At the MACE-MPA-0 (machine-learned potential) level, TiAgAl [I4mm] (remark: without LO-TO splitting) shows a highest phonon wavenumber at q = 0 (without LO–TO splitting) of 297 cm^-1. According to GGA-PBEsol, SiSe$_{2}$ [I$\bar{4}$2d, No. 122] (remark: without LO-TO splitting) has a highest phonon wavenumber at q = 0 (without LO–TO splitting) of 444 cm^-1. Measurements on SiSe2 (bulk chain structure of edge-sharing tetrahedra, Ibam) find a highest zone-centre phonon of 515 cm⁻¹ (Raman). According to PET-OMAD-S (machine-learned potential), YAgSb$_{2}$ [P4/nmm, No. 129] (remark: without LO-TO splitting) has a highest phonon wavenumber at q = 0 (without LO–TO splitting) of 166 cm^-1. At the GGA-PBE level, hexagonal close-packed Re (under 6 GPa) (remark: without LO-TO splitting) shows a highest phonon wavenumber at q = 0 (without LO–TO splitting) of 115 cm^-1. According to PET-OMat-S (machine-learned potential), Hf$_{2}$TiCN$_{2}$ [P3m1, No. 156] (remark: without LO-TO splitting) has a highest phonon wavenumber at q = 0 (without LO–TO splitting) of 616 cm^-1. According to PET-MAD-S 1.6 (machine-learned potential), HfTa$_{2}$CN$_{2}$ [P3m1, No. 156] (remark: without LO-TO splitting) has a highest phonon wavenumber at q = 0 (without LO–TO splitting) of 611 cm^-1. According to GGA-PBEsol, B$_{3}$N$_{2}$P [I$\bar{4}$m2, No. 119] (remark: without LO-TO splitting) has a highest phonon wavenumber at q = 0 (without LO–TO splitting) of 1034 cm^-1. At the WC level, CsCl-type RuAl (under 2.5 GPa) (remark: without LO-TO splitting) shows a highest phonon wavenumber at q = 0 (without LO–TO splitting) of 326 cm^-1.